DFT results

Within r2SCAN, SrGa$_{2}$Si$_{2}$O$_{8}$ feldspar is found to have a crystal density of 3.74 g/cc, a formation energy with respect to competing phases of 19 meV per atom and an atomisation energy per atom of 5.81 eV/atom. Ba4CaTeO8 [Cmmm] was studied in r2SCAN+rVV10, where its volume per atom equals 16.8 A^3/atom. Within r2SCAN, tetragonal W$_{10}$Ge$_{10}$Si$_{9}$ [I4/mmm, tetragonal] is found to have a magnetization M of 0.00 μB/atom. hcp hafnium [P6$_{3}$/mmc, hexagonal] was studied in r2SCAN, where its bulk modulus equals 111 GPa. Measurements on it find a bulk modulus of 108.9 GPa (298 K). Within r2SCAN, tetragonal tantalum oxide (Ta$_{2}$O$_{3}$) [P4/mmm, tetragonal] is found to have a volume per atom of 13.8 A^3/atom. Within r2SCAN+rVV10, rhombohedral bismuth magnesium telluride (Bi$_{7}$Mg$_{5}$Te$_{16}$) [R3m, rhombohedral] is found to have a volume per atom of 31.8 A^3/atom. Within r2SCAN+rVV10, trigonal YHgIO$_{6}$ [P312, trigonal] is found to have a volume per atom of 13.9 A^3/atom. Within r2SCAN, triclinic nickel cobalt tin telluride (NiCo$_{3}$Sn$_{6}$Te$_{6}$) [P1, triclinic] is found to have a bulk modulus of 76 GPa. Within r2SCAN+rVV10, AgCl [P63/mmc] is found to have a volume per atom of 24.7 A^3/atom. Measurements on AgCl (Fm-3m) find a volume of 21.33 Å³/atom (diffraction). tetragonal cesium iron telluride (CsFeTe$_{2}$) [I4/mcm, tetragonal] was studied in r2SCAN+rVV10, where its bulk modulus equals 21 GPa. Within r2SCAN, HfTaMn2Co4Sb4 [I-4] is found to have a ΔH$_{f}$ of -0.32 eV/atom. Within r2SCAN+rVV10, triclinic PtGe$_{5}$As$_{2}$ [P$\bar{1}$, triclinic] is found to have a modulus of rigidity of 64 GPa and a Young's modulus of elasticity of 157 GPa.